Computed values

| Compound | Symmetry | System | Method | Remark | Result | measured |
|---|---|---|---|---|---|---|
| Na₂Se₅ | No. 12 | strained +1.5% in shear between [001] and [010] | HSE03 | - | calculated band gap 0.94 eV | - |
| As₄S₃Te₃ | No. 8 | - | rev-vdW-DF2 | - | electron effective mass 0.16 electron masses | - |
| SnSe₂ | No. 166 | - | r²SCAN+D3(BJ) | - | volume 26.7 Å³ per atom | SnSe2 (P-3m1): volume = 25.73 Å³/atom (diffraction) |
| InCuFe2Se4 | I-42m | - | MACE-MPA-0 (machine-learned potential) | - | volume 23.7 Å³ per atom | - |
| BaCaScTiO₆ | No. 216 | - | MS-B86bl | - | density of states within about 0.2 eV of the Fermi level 0.571 states/eV per atom | - |
| Sc2Au2Zn3 | C2/m | +1.2% biaxial strain in the (100) plane | GAM | - | density of states within about 0.2 eV of the Fermi level 0.534 states/eV per atom | - |
| LaLu₅IrTe₂ | No. 38 | - | MS-PBEl | - | density of states within about 0.2 eV of the Fermi level 0.775 states/eV per atom | - |
| Cs3AsS4 | I-43m | - | hybrid DFT (HSE06) | - | volume 37.6 Å³ per atom | - |
| Au₇Ag₂In₂ | No. 12 | - | rev-vdW-DF2 | - | calculated band gap 0.00 eV | - |
| La₆IrO₁₂ | No. 148 | ε_biax = +3% in the (0001) plane | SevenNet-l3i5+D3(BJ) (machine-learned potential) | - | volume 16.5 Å³ per atom | - |
| VSn₃Se₈ | No. 164 | ε_biax = -2.25% in the (0001) plane | rev-vdW-DF2 | - | lattice constant a 3.702 Å; lattice constant c 24.43 Å; density 5.949 g/cm³; mean distance to the nearest neighbour 2.667 Å; shortest distance from Sn to its first shell of neighbours 2.702 Å; longest distance from Sn to its first shell of neighbours 2.704 Å | - |
| Ti₂GaC MAX phase | - | ε_biax = +1.5% in the (112̄0) plane | DFT (r2SCAN) | - | density of states within about 0.2 eV of the Fermi level 0.325 states/eV per atom; energy relative to the unstrained cell 6.133 meV/atom; mean in-plane stress, positive in tension 4.861 GPa | - |
| Sr2ZnAsPO8 | R3m | - | DFT (r2SCAN) | - | volume 12.6 Å³ per atom | - |
| PbTl₂MoWO₈ | No. 160 | - | GAM | doubtful: it includes the strain energy of another functional's geometry | formation energy -1.54 eV per atom | - |
| CsNaBi2Ti4O12 | Amm2 | -1.5% biaxial strain in the (001) plane | hybrid DFT (HSE06) | - | calculated band gap 4.14 eV | - |
| Hf₃TiC₂Se₂ | No. 164 | - | SevenNet-l3i5 (machine-learned potential) | - | volume 15.5 Å³ per atom | - |
| InSnCrF₆ | No. 143 | - | DFT-LDA | doubtful: it includes the strain energy of another functional's geometry | formation energy -2.42 eV per atom | - |
| C₆N₆O₃ | No. 4 | - | HSE06+D3(BJ) | - | calculated smallest direct gap 3.922 eV | - |
| Mo₂Mn₂FeCoGa₂ | No. 115 | - | DFT (PBEsol) | - | density of states within about 0.2 eV of the Fermi level 0.823 states/eV per atom | - |
| MgZnTe₂O₈ | No. 3 | - | HSE06@PBE | - | calculated smallest direct gap 3.141 eV | - |
| Nb₆MnTl | No. 200 | - | hybrid DFT (HSE06) | - | bulk modulus 192 GPa | - |
| YPd₂Zn | No. 166 | - | DFT (r2SCAN) | - | density of states within about 0.2 eV of the Fermi level 0.456 states/eV per atom; mean Fermi velocity 6.296 10⁵ m/s; energy relative to the Pmma structure -69.76 meV/atom | - |
| Ta₃NbN₄ | No. 44 | ε_biax = +0.5% in the (010) plane | rSCAN | - | density of states within about 0.2 eV of the Fermi level 0.034 states/eV per atom | - |
| PbHgSe₂ | No. 38 | - | LDA (VWN) | - | density of states within about 0.2 eV of the Fermi level 0.389 states/eV per atom; mean Fermi velocity 3.825 10⁵ m/s | - |
| Cs₂CoSeSF | No. 8 | - | PET-OMat-S+D3(BJ) (machine-learned potential) | - | bulk modulus 48 GPa | - |
| Nb5Mn | P4/mmm | -1% uniaxial strain along [100] | DFT (PBEsol) | - | density of states within about 0.2 eV of the Fermi level 0.918 states/eV per atom; energy relative to the unstrained cell 0.982 meV/atom; uniaxial stress, positive in tension -1.894 GPa | - |
| Ge5Si5C2 | Cm | +2.4% uniaxial strain along [010] | PET-OMat-S (machine-learned potential) | - | volume 18.1 Å³ per atom | - |
| K₂BaIrO₄ | No. 119 | - | r²SCAN0 | - | calculated band gap 3.57 eV | - |
| ZrGa₆ | No. 225 | - | hybrid DFT (HSE06) | - | volume 18.6 Å³ per atom | - |
| MgNi₂Si₃ | No. 139 | - | DFT (PBEsol) | - | formation energy -0.38 eV per atom | - |
| TmMg₃ | No. 221 | - | rMS-RPBEl | doubtful: the run may have ended in a false, metastable or unconverged electronic or spin state | magnetic moment 0.30 μB per atom | - |
| Nb₂C | No. 164 | - | DFT (PBEsol) | - | volume 13.8 Å³ per atom | - |